DFT results

LuYO<sub>3</sub> (P3m1) (at the lattice parameters of LaYO<sub>3</sub>) was studied in DFT (PBEsol), where its lowest optical phonon at the zone centre (negative if imaginary) equals 79.67 cm⁻¹.
A sheet of GeSb2Se2Te2 (+0.75% uniaxial strain along a shortest lattice vector) was studied in rVV10, where its mean distance to the nearest neighbour equals 2.904 Å, its height between the outermost atoms equals 10.99 Å, its shortest distance from Se to its first shell of neighbours equals 2.693 Å, its longest distance from Se to its first shell of neighbours equals 2.869 Å and its transverse strain in the plane equals -0.219 %.
Within DFT (PBEsol), Ta<sub>2</sub>N<sub>2</sub>PF (Pc) (remark: doubtful: it includes the strain energy of another functional's geometry) is found to have a formation energy of -1.3 eV/atom.
Within SevenNet-0 (machine-learned potential), a sheet of NbSSe (-3% biaxial strain in its plane) is found to have an energy relative to the unstrained cell of 19.25 meV/atom and a mean in-plane stress, positive in tension of -3.074 N/m.
Li<sub>2</sub>MgMnF<sub>7</sub> (Ima2) was studied in PBE+U, where its lattice constant a equals 10.49 Å, its lattice constant b equals 6.992 Å and its lattice constant c equals 7.385 Å.
FeAsS (P2<sub>1</sub>/c) (-2.25% biaxial strain parallel to (001)) was studied in DFT (PBEsol), where its mean in-plane stress, positive in tension equals -10.43 GPa.
NaAgO (F-43m) was studied in DFT (PBE), where its formation energy equals -0.5 eV/atom.
Within HSEsol, ordered GaP<sub>0.5</sub>As<sub>0.5</sub> (P3m1) is found to have a computed band gap of 1.5 eV. Experimentally, GaP0.5As0.5 (alloy, F-43m) has a band gap of 2.0 eV (300 K).
Within DFT (PBE), ordered Sb<sub>0.5</sub>As<sub>2.5</sub>Ga<sub>2</sub> (Cm) is found to have a formation energy of -0.2 eV/atom.
Within DFT-LDA, ordered Zr<sub>0.5</sub>Ti<sub>0.5</sub>Se<sub>2</sub> (P2/m) (+1% equibiaxial strain in (100), other strain components zero) (remark: doubtful) is found to have a density of states within about 0.2 eV of the Fermi level of 0.213 states/eV per atom.
Within SevenNet-0 (machine-learned potential), Sb5GaN4As2 (P31m) is found to have a formation energy of 0.4 eV/atom.
ordered In<sub>0.875</sub>Al<sub>0.125</sub>P<sub>0.25</sub>As<sub>0.75</sub> (Pm) (P = 6 GPa) was studied in DFT (PBE), where its longest distance from In to its first shell of neighbours equals 2.607 Å and its change in volume equals -8.824 %.
Al4PAs2Sb (Pmm2) was studied in DFT (PBEsol), where its formation energy equals -0.4 eV/atom.
Within MS2, SnPbO<sub>2</sub> (Cmc2<sub>1</sub>) (remark: doubtful) is found to have a mean electron effective mass of 0.26 m_e.
3C-SiC (P = 7.5 GPa) was studied in PET-MAD-S 1.6 (machine-learned potential), where its volume equals 10 Å³/atom. When SiC (F-43m) at ambient pressure is measured, the volume is 10.35 Å³/atom (diffraction).
Ga2S2Te (I41md) (+0.8% biaxial strain in the (001) plane) was studied in DFT (PBEsol), where its strain normal to the (001) plane equals -0.407 %.
Within PET-OMat-S (machine-learned potential), InTe (Fm-3m) (P = 6 GPa) is found to have a volume of 28 Å³/atom. In the lab, InTe (Fm-3m) at ambient pressure shows a volume of 29.22 Å³/atom (diffraction).
CeOTe (P3m1) (-1.6% biaxial strain parallel to (11-20)) was studied in DFT-LDA (remark: doubtful), where its density of states within about 0.2 eV of the Fermi level equals 0.743 states/eV per atom and its spin polarisation near the Fermi level equals 16.70 %.
BN (Fmm2) (under uniaxial strain of -1% in the [010] direction) was studied in rev-vdW-DF2, where its volume equals 9 Å³/atom. Measurements on unstrained BN (F-43m) find a volume of 5.91 Å³/atom (diffraction).
Within DFT (PBEsol), rutile VO<sub>2</sub> (+0.8% biaxial strain parallel to (100)) is found to have a volume of 10 Å³/atom. As measured, unstrained VO2 (P42/mnm) has a volume of 9.77 Å³/atom (diffraction).
Within DFT (PBE), YInN<sub>2</sub> (R-3m) (at the lattice parameters of ScInN<sub>2</sub>) is found to have a mean distance to the nearest neighbour of 2.304 Å and a mean distance from the Y site to its 6 nearest neighbours of 2.315 Å.
Within DFT (PBE), TiCrC2 (P4/mmm) (on the lattice of TiNbC2) is found to have a density of states within about 0.2 eV of the Fermi level of 0.578 states/eV per atom, a mean Fermi velocity of 2.428 10⁵ m/s, a spin polarisation near the Fermi level of 71.02 % and a largest spin moment on one atom of 2.184 μB.
ordered AlAs<sub>0.875</sub>Sb<sub>0.125</sub> (Pmm2) was studied in DFT (PBEsol), where its bulk modulus equals 69 GPa.
W<sub>2</sub>MoSi<sub>6</sub> (C2/m) (under uniaxial strain of +2.4% in the [001] direction) was studied in SevenNet-l3i5 (machine-learned potential), where its volume equals 14 Å³/atom.